Formula & Symmetry & System & Theory & Volume [Å³ per atom] & measured \\
\hline
K$_{2}$NaGeOF$_{5}$ & #107 & +1.5% biaxial strain in the (110) plane & PBEsol & 14.3 & - \\
AgZnGaSe$_{3}$ & #8 & +0.5% uniaxial strain along [010] & r2SCAN+D3(BJ)-ATM & 23.9 & - \\
C$_{34}$H$_{20}$F$_{4}$O$_{2}$ & #2 & at 4.5 GPa & rVV10 & 8.3 & C34H20F4O2 (P-1) at ambient pressure: volume 10.09 Å³/atom (93 K, diffraction) \\
W$_{3}$ZrS$_{6}$Te$_{2}$ & #44 & - & rVV10 & 21.7 & - \\
Ba$_{4}$Pt$_{2}$AuZn & #187 & +0.8% biaxial strain in the (11-20) plane & PET-OMat-S (machine-learned potential) & 40.7 & - \\
IrGa & #194 & - & TM & 15.6 & IrGa (Pm-3m): volume 13.55 Å³/atom (diffraction) \\
C8H8Cl4 & P21/c & - & r2SCAN+D3(BJ) & 12.0 & - \\
NbV$_{5}$ & #164 & +1% uniaxial strain along [0001] & PBEsol & 13.8 & - \\
NbWPtCu & #25 & at 4 GPa & HSE06 & 14.7 & - \\
Mg$_{2}$CuGaSe$_{4}$ & #39 & - & HSE06 & 24.4 & - \\
Cu$_{2}$HgGeS$_{2}$Se$_{2}$ & #42 & - & SevenNet-0 (machine-learned potential) & 22.2 & - \\
HgGaSe$_{2}$ & #140 & at 4 GPa & PET-MAD-S 1.6 (machine-learned potential) & 22.1 & - \\
Ba$_{4}$ZrTaRu$_{2}$O$_{12}$ & #166 & +1% biaxial strain in the (0001) plane & MACE-MPA-0 (machine-learned potential) & 15.0 & - \\
CH$_{3}$Cl & #36 & at 4.5 GPa & PET-OMAD-S+D3(BJ) (machine-learned potential) & 8.6 & - \\
MgSn$_{2}$Sb$_{2}$ & #166 & - & r²SCAN & 28.5 & - \\
CrIr$_{3}$ & #221 & - & PBEsol & 13.5 & - \\
Ru$_{3}$Al$_{2}$Co$_{7}$ & #156 & - & PET-OMat-S (machine-learned potential) & 12.1 & - \\
Ir$_{5}$Al & #123 & - & HSE06 & 14.4 & - \\
Rh$_{3}$Zn$_{2}$Sb & #164 & -2.4% uniaxial strain along [11-20] & PET-MAD-S 1.6 (machine-learned potential) & 14.4 & - \\
HfNi$_{2}$Al$_{5}$ & #139 & -4.5% biaxial strain in the (001) plane & PBEsol & 13.4 & - \\
Cu$_{2}$ZnGaTe$_{4}$ & #82 & -0.5% uniaxial strain along [100] & PBEsol & 26.2 & - \\
InSnTe$_{2}$ & #123 & - & mBEEF & 30.7 & - \\
Pb$_{3}$Ge$_{2}$Sn & #119 & -2.25% biaxial strain in the (001) plane & PBEsol & 33.1 & - \\
Ti2S3 & R-3 & -1.5% uniaxial strain along [11-20] & PBEsol & 16.7 & - \\